{"compound": "Pd2BiTe", "space_group": "P-6m2", "method": "r2SCAN", "calculated E_gap [eV]": 0.00}
{"compound": "C28H26Pb2", "space_group": "P-1", "method": "SevenNet-0+D3(BJ) (machine-learned potential)", "lowest ω_opt(Γ) (< 0 if imaginary) [cm^-1]": 19.57}
{"compound": "LaLuAg2O6", "space_group": "R32", "method": "SevenNet-l3i5 (machine-learned potential)", "E_f [eV atom⁻¹]": -1.62}
{"compound": "ordered In0.75Al0.25As", "space_group": "R-3m", "method": "HSE06", "remark": "doubtful: it includes the strain energy of another functional's geometry", "E_f [eV atom⁻¹]": -0.13}
{"compound": "LaNaO2", "space_group": "I41/amd", "method": "HSE06+BSE", "n at 589 nm including e–h interaction": 2.018}
{"compound": "AsC2PbV4", "space_group": "P-6m2", "system": "constrained to the V4GaC2As lattice", "method": "LDA", "density of states N(E) averaged over approximately EF ± 0.2 eV [states/eV per atom]": 0.612}
{"compound": "stannite Cu2GeSe4Zn", "system": "+3% [110] uniaxial strain, lateral dimensions fixed", "method": "HISS+SOC", "calculated smallest valence-to-conduction band gap at the same k-point [eV]": 1.178, "strain energy [meV per atom]": 7.047, "longitudinal stress in uniaxial tension (+) or compression (−) [GPa]": 3.374, "expt.": "unstrained Cu2GeSe4Zn (I-4): band gap 1.38 eV (powder, diffuse reflectance)"}
{"compound": "AgTi", "space_group": "P4/mmm", "method": "LDA", "volume [Å3/atom]": 15.8, "expt.": "volume 17.17 Å³/atom (diffraction)"}
{"compound": "Fe3Ir", "space_group": "Immm", "method": "PBEsol", "volume [Å3/atom]": 12.1}
{"compound": "Ga2S3", "space_group": "R-3m", "system": "P = 6 GPa", "method": "r2SCAN+D3(BJ)", "volumetric strain [%]": -9.520}
{"compound": "AsSTa", "space_group": "P4/nmm", "method": "r2SCAN", "density of states N(E) averaged over approximately EF ± 0.2 eV [states/eV per atom]": 0.664}
{"compound": "KNp2Se6", "space_group": "Immm", "method": "r2SCAN", "E_f [eV atom⁻¹]": -1.43}
{"compound": "Mo13Nb3", "space_group": "Amm2", "method": "MACE-MPA-0 (machine-learned potential)", "Hill shear modulus [GPa]": 102.9, "polycrystalline Young's modulus (Hill) [GPa]": 276.6, "Voigt-Reuss-Hill Poisson ratio ν_VRH": 0.344, "polycrystalline P-wave velocity [km s⁻¹]": 6.636, "polycrystalline shear wave velocity [km s⁻¹]": 3.236, "Debye temperature from elastic constants [K]": 428.5}
{"compound": "Ir2Ni6PdPt3", "space_group": "Pmm2", "method": "PBEsol", "density of states N(E) averaged over approximately EF ± 0.4 eV [states/eV per atom]": 1.500, "spin polarization near EF [%]": -27.06, "largest on-site spin moment [Bohr magnetons]": 0.735}
{"compound": "AlRu3U2", "space_group": "P63/mmc", "method": "PBEsol", "density ρ [g cm⁻³]": 13.61, "average nearest-neighbour interatomic distance [angstrom]": 2.547, "cell length a [angstrom]": 5.528, "cell length c [angstrom]": 7.436, "mean distance between the ruthenium site and the 12 closest atoms [angstrom]": 2.832}
{"compound": "Co2FeNi4Pt", "space_group": "Pmmm", "method": "PET-OMat-S (machine-learned potential)", "lowest ω_opt(Γ) (< 0 if imaginary) [cm^-1]": 119.7}